Calculated properties

r2SCAN+D3(BJ)-ATM run on Au2SnSSe2 (Cmc21), on the lattice of Ag2SnSSe2 (remark: doubtful: the gap is so narrow that the bands may be crossed or inverted) finished: calculated band gap = 0.08 eV
HSE06 hybrid DFT run on KHI2 (#140) finished: calculated band gap = 4.75 eV
evGW@r2SCAN run on Mg2Sr3BaP4 (#8) finished: calculated band gap = 2.14 eV
EV93 run on Ti3NbRu4 (P4/mmm) finished: calculated band gap = 0.00 eV
HSE06 hybrid DFT run on HfBaN2 (#129) finished: calculated band gap = 2.34 eV [experiment: band gap = 2.17 eV (polycrystal, optical absorption edge)]
HSE06 hybrid DFT run on Zn3HgSe4 (P-43m) finished: calculated band gap = 1.63 eV
r2SCAN meta-GGA run on ScRuCo2C (P4/mmm), +2% biaxial strain in the (001) plane finished: calculated band gap = 0.00 eV
AM05 run on MgZnSSe (Pmm2), +1% biaxial strain in the (001) plane finished: calculated band gap = 2.05 eV
DFT (PBEsol) run on CdPt3 (#123) finished: calculated band gap = 0.00 eV
HSE06 hybrid DFT run on Lu3LaO6 (#31), under biaxial strain of -1% in the (100) plane finished: calculated band gap = 3.92 eV
r2SCAN meta-GGA run on PtRb2Se2 (#71) finished: calculated band gap = 1.26 eV
DD-r2SCANH run on GaYCO (#166), [1-100] axis strained uniaxially by -3% finished: calculated band gap = 1.56 eV
mTASK run on Cd5MgTe6 (#21), applied [010]–[001] shear of +1.5% finished: calculated band gap = 2.40 eV
HSE06 hybrid DFT run on D1a Ni4W finished: calculated band gap = 0.00 eV
HSE06 hybrid DFT run on Li2RbCsS2 (#99) finished: calculated band gap = 3.67 eV
DFT-LDA run on Cs2YbCl4 (I4/mmm), +0.75% biaxial strain in the (001) plane finished: calculated band gap = 0.59 eV